Experimentally, FeSe2 (Pnnm) has a bulk modulus of 114.1 GPa (marcasite-type orthorhombic, single crystal, 300 K, single-crystal X-ray microdiffraction in diamond anvil cell). With DFT-r2SCAN, we obtain for marcasite-type FeSe2 (space group Pnnm) a bulk modulus K of 125 GPa.
Calculations on trigonal TlRuTeO6 (space group P312) with r²SCAN shifted to the HSE06 gap yield a long-wavelength limit of the optical refractive index n∞ of 2.36, an ε∞ of 5.55, a 589 nm refractive index of 2.75, a long-wavelength birefringence of 0.163, a birefringence Δn at 589 nm of 0.213 and an E_onset (direct absorption, α = 1/μm) of 1.60 eV.